When lanthanum copper antimonide (LaCuSb) [I41md] is calculated with r²SCAN, the formation energy is -0.90 eV per atom.

When manganese aluminum germanide (MnAlGe) [I4mm] is calculated with DFT-LDA, the atomic volume is 12.2 A^3/atom. Experiment gives MnAlGe (P4/nmm) a volume of 15.15 Å³/atom (diffraction).

We ran r²SCAN+rVV10 on Zr4NiCu intermetallic [I422] and found that its formation energy is -0.21 eV per atom.

When Li3Ti3Ir3SnSi2 [Imm2] (+2.25% biaxial strain in the (100) plane) is calculated with HSE, the lattice constant a is 4.203 Å, the unit-cell parameter b is 13.09 Å, the lattice parameter c is 6.203 Å, the ρ_calc is 8.916 g/cm^3, the mean NN distance is 2.563 Å and the shortest center-to-vertex distance in the Si coordination polyhedron is 2.577 Å.

We ran SCAN on calcium titanium oxide (Ca6TiO8) [Fm-3m] and found that its direction-averaged hole mass m_h (harmonic mean) is 1.260 m₀.

We ran HSE06+D3(BJ) on TaNb2S6H3 [Cm] (on the lattice of TaNb2Se6H3) and found that its lowest q = 0 optical phonon frequency ν_opt (minus sign if imaginary) is 144.8 cm⁻¹.

When Y2H2TeSe3 [Pm] is calculated with PET-OMAD-S+D3(BJ) (machine-learned potential), the bulk modulus is 31 GPa.

When gadolinium scandium indium oxide (Gd2ScInO) [P4/mmm] is calculated with HSEsol (remark: not the ground state), the magnetization M is 3.02 μB per atom.